Computed values

Formula, Space group, Case, observed, Theory, Remark, Result
BiSeBr, P63mc, +0.75% biaxial strain in the (0001) plane, "unstrained BiSeBr (Pnma): density = 6.94 g/cm³ (298 K, X-ray)", HSE06+D3, -, a 4.165 Å; c 13.03 Å; mass density 6.242 g/cm^3; mean nearest-neighbour distance 2.910 Å; minimum first-shell distance around Bi 2.836 Å; maximum first-shell bond length around bismuth 3.059 Å
anatase titanium dioxide, -, under uniaxial strain of +1.5% in the [110] direction, "unstrained TiO2 (anatase, I41/amd): a = 3.785, c = 9.513 Å (powder, diffraction database), density = 3.9 g/cm³ (specific gravity)", r2SCAN, -, a 3.803 Å; c 9.531 Å; mass density 3.848 g/cm^3; mean nearest-neighbour distance 1.943 Å; minimum first-shell distance around O 1.943 Å; maximum first-shell bond length around oxygen 1.984 Å
barium scandium silver selenide (BaScAgSe3), Cmcm, -, -, r2SCAN, -, a 4.170 Å; unit-cell parameter b 14.08 Å; c 10.46 Å; mass density 5.700 g/cm^3; mean nearest-neighbour distance 2.728 Å; avg. distance from Se to its 3 NNs 2.715 Å
MoZn2Al, P4/mmm, -, -, r2SCAN, -, a 3.764 Å; c 4.013 Å; mass density 7.410 g/cm^3; mean nearest-neighbour distance 2.661 Å; minimum first-shell distance around Zn 2.661 Å; maximum first-shell bond length around zinc 2.751 Å
Zr2VB4, Immm, -2.4% biaxial strain in the (001) plane, -, r2SCAN, -, a 3.047 Å; unit-cell parameter b 3.272 Å; c 15.12 Å; mass density 6.094 g/cm^3; mean nearest-neighbour distance 2.026 Å; minimum first-shell distance around B 1.731 Å
Ga2Sb, P63/mmc, -1.2% uniaxial strain along [0001], -, r2SCAN, -, a 5.055 Å; c 5.941 Å; mass density 6.599 g/cm^3; mean nearest-neighbour distance 2.936 Å; minimum first-shell distance around Ga 2.918 Å; maximum first-shell bond length around gallium 3.275 Å
KZn2BO3Cl2, R32, -, "a = 4.962, c = 26.386 Å (293 K, X-ray diffraction)", HSE06, -, a 4.956 Å; c 26.85 Å; mass density 2.613 g/cm^3; mean nearest-neighbour distance 1.905 Å; minimum first-shell distance around K 3.215 Å; maximum first-shell bond length around potassium 3.215 Å
intermetallic WRh2Cu, I4/mmm, -, -, r2SCAN, -, a 3.883 Å; c 7.234 Å; mass density 13.80 g/cm^3; mean nearest-neighbour distance 2.653 Å
SiP, R3m, -, SiP (Cmc21): density = 2.4 g/cm³ (powder), r²SCAN+D3(BJ), -, a 3.504 Å; c 22.86 Å; mass density 2.421 g/cm^3; mean nearest-neighbour distance 2.254 Å
Ta2Si (ditantalum silicide), I4/mcm, "(001) biaxial strain, ε = +3%", "unstrained Ta2Si (CuAl2 type, I4/mcm): a = 6.157, c = 5.04 Å; unstrained Ta2Si (tetragonal, I4/mcm): density = 13.54 g/cm³ (X-ray density)", r2SCAN, -, a 6.356 Å; c 4.940 Å; mass density 12.98 g/cm^3; mean nearest-neighbour distance 2.609 Å; minimum first-shell distance around Ta 2.678 Å; maximum first-shell bond length around tantalum 3.360 Å
Si3C, P-4m2, "(001) biaxial strain, ε = +1.6%", -, PBEsol, -, a 3.463 Å; c 4.948 Å; mass density 2.694 g/cm^3; mean nearest-neighbour distance 2.067 Å; minimum first-shell distance around Si 1.996 Å; maximum first-shell bond length around silicon 2.279 Å
scandium aluminum nitride (ScAl3N4), Amm2, under uniaxial strain of -2.4% in the [010] direction, -, r2SCAN, -, a 3.166 Å; unit-cell parameter b 6.236 Å; c 9.158 Å; mass density 3.341 g/cm^3; mean nearest-neighbour distance 1.907 Å; minimum first-shell distance around Sc 2.021 Å
Pb5CdSe3Te3, P3m1, -, -, HSE06, -, a 4.428 Å; c 21.68 Å; mass density 7.976 g/cm^3; mean nearest-neighbour distance 3.098 Å
potassium magnesium copper selenide (KMgCuSe2), P2/c, under 2 GPa, -, r2SCAN, -, a 7.590 Å; unit-cell parameter b 5.640 Å; c 6.169 Å; mass density 3.923 g/cm^3; mean nearest-neighbour distance 2.531 Å; minimum first-shell distance around Mg 2.576 Å
SnGeSi6, P-42m, "(001) biaxial strain, ε = +2.4%", -, r2SCAN, -, a 5.739 Å; c 5.508 Å; mass density 3.294 g/cm^3; mean nearest-neighbour distance 2.431 Å; minimum first-shell distance around Ge 2.441 Å; maximum first-shell bond length around germanium 2.441 Å
1T-tin diselenide, -, "(0001) biaxial strain, ε = +3%", "unstrained SnSe2 (P-3m1): a = 3.811, c = 6.137 Å (powder X-ray diffraction); unstrained SnSe2 (trigonal, P-3m1): density = 6.01 g/cm³", r²SCAN+D3(BJ), -, a 3.941 Å; c 6.036 Å; mass density 5.659 g/cm^3; mean nearest-neighbour distance 2.745 Å; minimum first-shell distance around Se 2.745 Å; maximum first-shell bond length around selenium 2.745 Å
potassium copper chloride (KCuCl2), R-3m, -, -, r2SCAN, -, a 4.774 Å; c 21.49 Å; mass density 2.038 g/cm^3; mean nearest-neighbour distance 2.352 Å; avg. distance from K to its 6 NNs 3.133 Å
B2Al4AsSb5, P3m1, -, -, r2SCAN, -, a 4.090 Å; c 20.37 Å; mass density 4.575 g/cm^3; mean nearest-neighbour distance 2.437 Å; minimum first-shell distance around As 2.457 Å; maximum first-shell bond length around arsenic 2.489 Å
Cu2In2STe3, C2, -, -, r2SCAN, -, a 13.54 Å; unit-cell parameter b 6.050 Å; c 6.068 Å; mass density 5.762 g/cm^3; mean nearest-neighbour distance 2.469 Å; conventional unit-cell parameter β 116.5 degrees
In2AlAs2Sb, I-4m2, under 3 GPa, -, r2SCAN, -, a 4.258 Å; c 17.98 Å; mass density 5.382 g/cm^3; mean nearest-neighbour distance 2.564 Å; minimum first-shell distance around As 2.471 Å; maximum first-shell bond length around arsenic 2.616 Å
Pb2ZrTiO6 (PZT 50/50), Cm, "(010) biaxial strain, ε = -3%", -, HSE06, -, a 5.794 Å; unit-cell parameter b 5.913 Å; c 7.717 Å; mass density 8.159 g/cm^3; mean nearest-neighbour distance 1.992 Å; minimum first-shell distance around Ti 1.819 Å
Hf2ZrGeO8, I-42m, -, -, HSE06, -, a 4.989 Å; c 10.44 Å; mass density 8.293 g/cm^3; mean nearest-neighbour distance 1.936 Å
intermetallic Ta4NiIr7, C2/m, "(001) biaxial strain, ε = +2%", -, r2SCAN, -, a 8.027 Å; unit-cell parameter b 7.762 Å; c 6.218 Å; mass density 19.27 g/cm^3; mean nearest-neighbour distance 2.699 Å; minimum first-shell distance around Ni 2.697 Å
Cd2SSe, P-4m2, "(110) biaxial strain, ε = +4.5%", -, r2SCAN, -, a 4.203 Å; c 6.277 Å; mass density 5.064 g/cm^3; mean nearest-neighbour distance 2.603 Å; minimum first-shell distance around Cd 2.582 Å; maximum first-shell bond length around cadmium 2.665 Å
intermetallic TiRu4Al3, I4/mmm, -, -, r2SCAN, -, a 4.256 Å; c 11.97 Å; mass density 8.164 g/cm^3; mean nearest-neighbour distance 2.591 Å
half-Heusler NbIrGe, F-43m, -, -, r2SCAN, -, a 5.988 Å; mass density 11.07 g/cm^3; mean nearest-neighbour distance 2.593 Å; minimum first-shell distance around Ge 2.593 Å; maximum first-shell bond length around germanium 2.593 Å
intermetallic CaHg, Cmcm, -, -, r2SCAN, "doubtful: the k-mesh, or the interpolation on it, may be too coarse", a 3.955 Å; unit-cell parameter b 11.84 Å; c 4.814 Å
Al4CO4 (aluminum tetraoxycarbide), Cmc21, -, "a = 5.76, b = 8.537, c = 9.121 Å (diffraction, on the paper's own axes)", HSE06, -, a 5.733 Å; unit-cell parameter b 8.552 Å; c 9.097 Å; mass density 2.739 g/cm^3; mean nearest-neighbour distance 1.799 Å; minimum first-shell distance around C 1.899 Å
HfZrS3Se, Pm, -, -, HSE06+D3, -, a 6.113 Å; unit-cell parameter b 3.670 Å; c 6.345 Å; mass density 5.189 g/cm^3; mean nearest-neighbour distance 2.556 Å; conventional unit-cell parameter β 90.19 degrees
Hf2Ta2C3N, Pmmm, -, -, r2SCAN, -, a 3.221 Å; unit-cell parameter b 4.481 Å; c 6.440 Å; mass density 13.74 g/cm^3; mean nearest-neighbour distance 2.226 Å
intermetallic Zr2CoNi, P21/m, -, -, r2SCAN, -, a 5.226 Å; unit-cell parameter b 4.033 Å; c 6.489 Å; mass density 7.665 g/cm^3; mean nearest-neighbour distance 2.626 Å; conventional unit-cell parameter β 108.1 degrees
intermetallic HfCu2, P6/mmm, "(0001) biaxial strain, ε = +0.75%", -, r2SCAN, -, a 4.256 Å; c 2.852 Å; mass density 11.34 g/cm^3; mean nearest-neighbour distance 2.585 Å; minimum first-shell distance around Cu 2.457 Å; maximum first-shell bond length around copper 2.457 Å